* Al2 As1 Ga2 P3 in No. 38: HSE03 computed bandgap 1.87 eV
* In1 N2 Sc1 in No. 166, (11-20) surface plane, 9.8 Å thick: DFT (PBEsol) computed bandgap 0.46 eV
* K1 N2 Na1 Pb1 in No. 115: WC computed bandgap 0.00 eV
* vacancy-ordered double perovskite Cs2SnCl6, (111) surface plane, 17.9 Å thick: HSE06@PBE computed bandgap 4.10 eV [experimental value: bulk Cs2SnCl6 (cubic vacancy-ordered perovskite, Fm-3m): optical gap 4.4 eV (powder, optical absorption)]
* 2H-WTe2 in No. 194, freestanding sheet, 1-layer-thick film: DFT (PBE) computed bandgap 1.15 eV [experimental value: WTe2 (1T', 6-layer polytype): band gap 0.06 eV (quantum spin Hall monolayer on bilayer graphene/6H-SiC, scanning tunneling spectroscopy)]
* Al1 B1 N2 in No. 156: vdW-DF computed bandgap 4.52 eV
* RuIr in Pmmn, (001) surface, 9.5 Å film: DFT (PBE) computed bandgap 0.00 eV
* HfPtGe2 in Pmn21: AM05 computed bandgap 0.00 eV
* Al1 As2 Ga1 in No. 156, (11-20) surface plane, 10.0 Å thick: hybrid DFT (HSE06) computed bandgap 1.95 eV
* GeSi2N4 in P21/m, (010) surface, 4.5 Å film: HSE06@PBE computed bandgap 1.77 eV
* As4 S5 Se1 in No. 8: PBE+D3(BJ) computed bandgap 0.79 eV
* In2 Te5 in No. 87: PBE0@PBE computed bandgap 2.00 eV
* Ga2 S1 Se1 in No. 8, freestanding sheet, 4L: PBE0@PBE computed bandgap 2.75 eV
* Hg3 Se1 Te2 in No. 156: DFT (PBEsol) computed bandgap 0.00 eV
* γ-GaSe in R3m, sheet, 1 layer: PBE+D4 computed bandgap 2.03 eV [experimental value: GaSe (R3m): band gap 3.0 eV (film, doped, 2 layers, 77 K, Scanning tunnelling spectroscopy)]
* S1 Ti1 in No. 194, (10-10) surface plane, 5.6 Å thick: DFT (PBEsol) computed bandgap 0.00 eV
* 4H-SnS2: DFT-LDA computed bandgap 0.84 eV [experimental value: band gap 2.22 eV (4-layer polytype, optical absorption)]
* BaSrTi2O6 in Fm-3m: hybrid DFT (HSE06) computed bandgap 3.19 eV [experimental value: Ba0.5Sr0.5TiO3 (alloy, Pm-3m): optical gap 3.05 eV (film, spin-coated at 5500 rpm on Si, annealed at 850 C, Tauc plot from reflectance)]
* Al1 Ga2 In1 O6 in No. 146: hybrid DFT (HSE06) computed bandgap 4.09 eV
* Bi1 Fe1 Ga1 Mn1 in No. 31, (100) surface plane, 8.2 Å thick: DFT (PBEsol) computed bandgap 0.00 eV
* Al3As2Sb in I-4m2, (100) surface, 8.3 Å film: DFT (PBEsol) computed bandgap 0.74 eV
* RuSeTe in Pmn21, (100) surface, 9.8 Å film: optB86b-vdW computed bandgap 0.00 eV
* Al1 Cu1 H4 in No. 65, (100) surface plane, 11.8 Å thick: DFT (PBE) computed bandgap 0.00 eV
* Br1 Li1, (001) surface slab, ~14 Å thick, outermost Li replaced by Na: DFT (PBE) computed bandgap 5.18 eV
* Al1 Co2 Ir1 in No. 71: DFT (PBEsol) computed bandgap 0.00 eV
* Mo1 Se4 W1 in No. 12, freestanding sheet, 1-layer-thick film: PBE+D3(BJ) computed bandgap 1.52 eV [experimental value: Mo0.5W0.5Se2 (monolayer, P63/mmc): optical gap 1.57 eV (monolayer, 300 K, photoluminescence)]
* Br1 P1 Ti1 in No. 59, freestanding sheet, 2L: LDA (VWN) computed bandgap 0.00 eV
* NaCl-type BaSe, (001) surface plane, 10.0 Å thick: DFT (r2SCAN) computed bandgap 2.40 eV [experimental value: bulk BaSe (Fm-3m): band gap 3.6 eV]
* C3 Hf1 Nb1 Ta1 in No. 107, (110) surface plane, 6.8 Å thick: DFT (PBE) computed bandgap 0.00 eV
* O2 Te1 Y2 in No. 139, (100) surface plane, 5.8 Å thick: DFT (PBEsol) computed bandgap 0.00 eV
* zinc blende InP in No. 216, (110) surface plane, 4.2 Å thick: HSE06@PBE computed bandgap 2.38 eV [experimental value: bulk InP (cubic (-43m), F-43m): band gap 1.35 eV]
* chalcopyrite CuAlTe2, (110) surface plane, 4.2 Å thick: PBE+D4 computed bandgap 1.78 eV [experimental value: bulk CuAlTe2 (I-42d): band gap 2.06 eV]